Simulation summary

r2SCAN+rVV10 run on Bi2Sb4SeTe8 [Cm] (remark: doubtful: it includes the strain energy of another functional's geometry) finished: E_f = -0.19 eV atom⁻¹
rSCAN run on Zr6NbN7 [R-3m] finished: density of states within about 0.4 eV of the Fermi energy = 0.325 states/eV per atom
WC run on Nb2VN3 [Immm], at 3 GPa finished: density of states within about 0.2 eV of the Fermi energy = 0.590 states/eV per atom, spin polarization around the Fermi energy = 16.44 %, highest spin moment of any atom = 0.785 Bohr magnetons
AM05 run on Au2Cl3 [R-3c] finished: density of states within about 0.2 eV of the Fermi energy = 0.857 states/eV per atom
DFT-PBEsol run on SiSn [P63mc], initial symmetry P63mc, configuration 2 finished: E_f = 0.15 eV atom⁻¹
DFT-PBE run on Hf2SnSiO8 [I-4m2] finished: hole effective mass (harmonic mean over directions) = 2.973 m_0
DFT-PBEsol run on ZnHgSe2 [P3m1], at 4.5 GPa finished: cell volume per atom = 23.9 A^3/atom
DFT (LDA) run on Re3Nb [P2/m] finished: density of states within about 0.2 eV of the Fermi energy = 0.898 states/eV per atom, avg. Fermi velocity vF = 5.224 10⁵ m/s
DFT (LDA) run on Fe2PtPd [Cmmm], at 8 GPa finished: total magnetic moment per atom = 1.57 μB per atom
DFT-r2SCAN run on TiZrBa2O6 [Fm-3m] finished: lowest Γ-point phonon frequency excluding acoustic modes (imaginary reported as negative) = 120.3 cm-1
MACE-MPA-0 (machine-learned potential) run on hafnium titanate (HfTiO4) [Pnc2], -1.2% isotropic strain within the (001) plane finished: cell volume per atom = 11.4 A^3/atom
DFT-PBEsol run on alpha-gallium arsenate, uniaxial [11-20] strain of -0.8% finished: theoretical band gap = 3.18 eV
DFT-r2SCAN run on LaIr5 [P6/mmm] finished: cell volume per atom = 17.9 A^3/atom; vs observed: volume 17.63 Å³/atom (diffraction)
DFT-PBEsol run on Mg4AuAs3 [P-6m2] finished: cell volume per atom = 21.5 A^3/atom
PBE+D3(BJ) run on MoSnS4 [P-6m2], [0001] axis strained by +4.5%, remaining dimensions unchanged finished: lowest Γ-point phonon frequency excluding acoustic modes (imaginary reported as negative) = 13.76 cm-1
DFT-PBE run on Ta2PdS4Se2, isolated sheet (remark: doubtful) finished: work function = 5.31 eV
DFT-PBE run on Mg3N2O8 [P21/c], uniaxial [001] strain of -2% finished: longest Mg bond length in the first coordination shell = 2.166 angstrom, average strain perpendicular to the loading direction = 0.361 %
LAK run on YZn2 [P63/mmc] (remark: doubtful: it includes the strain energy of another functional's geometry) finished: E_f = -0.34 eV atom⁻¹; vs observed: YZn2 (Imma): formation enthalpy -143.8 kJ/mol (powder, 298 K, zinc vapour pressure by dew point)
DFT (LDA) run on Mn2Hf [P63/mmc], -2% isotropic strain within the (11-20) plane finished: out-of-plane strain normal to (11-20) = 2.724 %
PET-OMAD-S (machine-learned potential) run on molybdenum disulfide (MoS2), isolated sheet, biaxial in-plane strain ε = +0.8% (remark: without LO-TO splitting) finished: highest Γ-point phonon frequency = 458 cm-1
MACE-MPA-0 (machine-learned potential) run on Y2CrMnO6 [P-6m2] (remark: without LO-TO splitting) finished: highest Γ-point phonon frequency = 704 cm-1
DFT-PBE run on Al2In2P3As [R3m], -1.2% isotropic strain within the (0001) plane finished: unit cell dimension a = 4.042 angstrom, unit-cell edge length c = 40.33 angstrom, crystal density = 3.940 g cm⁻³, avg. NN distance rNN = 2.430 angstrom, smallest first-neighbour distance of arsenic = 2.475 angstrom, longest As bond length in the first coordination shell = 2.661 angstrom
SCAN run on rutile tungsten dioxide [P42/mnm] (remark: doubtful) finished: density of states within about 0.2 eV of the Fermi energy = 0.276 states/eV per atom
PET-OMAD-S (machine-learned potential) run on In2GaSb3 [P3m1] finished: lowest Γ-point phonon frequency excluding acoustic modes (imaginary reported as negative) = 33.73 cm-1
DFT-r2SCAN run on AlScN2 [P3m1], at 5 GPa finished: εs = 10.8
AM05 run on Al2PtTi [Fm-3m], [110] axis strained by +1%, remaining dimensions unchanged finished: total magnetic moment per atom = 0.49 μB per atom
DFT-r2SCAN run on nickel (Ni) finished: total magnetic moment per atom = 0.72 μB per atom; vs observed: saturation moment per atom 0.6 μB (fcc)
PBE+D3(BJ) run on Janus SnSSe [P3m1], at 2 GPa (remark: doubtful) finished: εs = 19.9
DFT-PBEsol run on FeSi-type ruthenium monosilicide finished: theoretical Eg^dir = 0.315 eV; vs observed: band gap 0.31 eV (activated resistivity)
B3LYP run on Zn4Cd3MgO8 [Pm], uniaxial [001] strain of +1.5% finished: theoretical band gap = 2.17 eV
LAK run on B2 rhodium aluminide finished: density of states within about 0.2 eV of the Fermi energy = 0.240 states/eV per atom, avg. Fermi velocity vF = 5.988 10⁵ m/s
DFT-PBEsol run on siderite (FeCO3) [R-3c], +1.5% uniaxial strain along [1-100] finished: density of states within about 0.2 eV of the Fermi energy = 0.926 states/eV per atom, spin polarization around the Fermi energy = -100 %, highest spin moment of any atom = 3.387 Bohr magnetons, strain energy = 0.757 meV per atom, longitudinal stress in uniaxial tension (+) or compression (−) = 1.911 GPa; vs observed: unstrained FeCO3 (calcite type, R-3c): ordered moment 5 μB (for Fe, neutron diffraction)